Computed values

1. trigonal ordered In0.25Al0.75Sb0.625As0.375 in P3m1, trigonal: DFT-PBEsol energy of formation -0.15 eV per atom
2. Nb2CrFe3 in P63/mmc: DFT (LDA) (remark: doubtful: it includes the strain energy of another functional's geometry) energy of formation -0.22 eV per atom
3. monoclinic Pb5Ge3O8 in Cm, monoclinic: DFT (r2SCAN) energy of formation -1.24 eV per atom
4. monoclinic LiAgHgSiS4 in Pc, monoclinic: DFT-PBEsol energy of formation -0.63 eV per atom
5. monoclinic TiCrPd4 in C2/m, monoclinic: DFT (r2SCAN) (remark: not the ground state; doubtful) energy of formation -0.40 eV per atom
6. orthorhombic Nb4CN3 in Cmmm, orthorhombic: DFT-PBEsol energy of formation -1.08 eV per atom
7. Nb3CrAl2B2 in P3m1: RPA@r2SCAN energy of formation -0.36 eV per atom
8. Ga3Al4P6As in R3m: r2SCAN-L (remark: doubtful: it includes the strain energy of another functional's geometry) energy of formation -0.62 eV per atom
9. orthorhombic YSc3InN5 in Imm2, orthorhombic: DFT-PBEsol energy of formation -1.56 eV per atom
10. BS in P63mc: DFT (r2SCAN) (remark: doubtful: it includes the strain energy of another functional's geometry) energy of formation 0.47 eV per atom
11. monoclinic CdSnZn2O4 in P2/m, monoclinic: MACE-MPA-0 (machine-learned potential) energy of formation -1.16 eV per atom
12. LuGa3 in I4/mmm: r2SCAN-L (remark: doubtful: it includes the strain energy of another functional's geometry) energy of formation -0.41 eV per atom [expt.: LuGa3 (Pm-3m): formation enthalpy = -209 kJ/mol (high-temperature direct synthesis calorimetry)]
13. monoclinic Ti2Ag2ZnF14 in C2/m, monoclinic: DFT (r2SCAN) energy of formation -2.73 eV per atom
14. 6H-SiC in P63mc, started as P63mc: MACE-MPA-0 (machine-learned potential) energy of formation -0.28 eV per atom [expt.: formation enthalpy = -65.2 kJ/mol (6H, 298 K)]
15. ScGaN2 in Cm: DFT (r2SCAN) energy of formation -1.16 eV per atom
16. MgPbS2 in Pmc21: AM05 energy of formation -0.87 eV per atom